Calculated properties

HSE06 run on alpha-zinc metaphosphate in No. 15 finished: atomic volume = 11.6 Å³ per atom [experiment: volume = 11.31 Å³/atom (diffraction)]
r²SCAN run on rhombohedral HfTaC2(10-14) slab in No. 166 finished: r²SCAN adsorption energy E_ads of molecularly adsorbed CH4 = -0.15 eV
HSE06+D3 run on orthorhombic SrSnO2 in No. 59 finished: atomic volume = 19.9 Å³ per atom
r²SCAN run on tetragonal FeCo2Pd3 in No. 123 finished: density ρ = 10.34 g/cc, signed distance to the hull of all other phases (positive above) = 47 meV/atom, cohesive energy per atom = 4.47 eV/atom, N(EF) = 0.62 per eV per atom
r²SCAN+rVV10 run on monoclinic Mg3In4Se9(10-3) slab in No. 5 finished: ionization energy = 5.90 eV
r²SCAN+rVV10 run on orthorhombic Na2SbOF5 in No. 31 finished: atomic volume = 13.9 Å³ per atom
r²SCAN+rVV10 run on Al2Te5 in C2/m finished: density ρ = 5.05 g/cc, signed distance to the hull of all other phases (positive above) = -8 meV/atom, cohesive energy per atom = 3.24 eV/atom
DD-r²SCANH with spin-orbit coupling run on tetragonal CdBe3Te4 in No. 121 finished: computed energy gap = 2.78 eV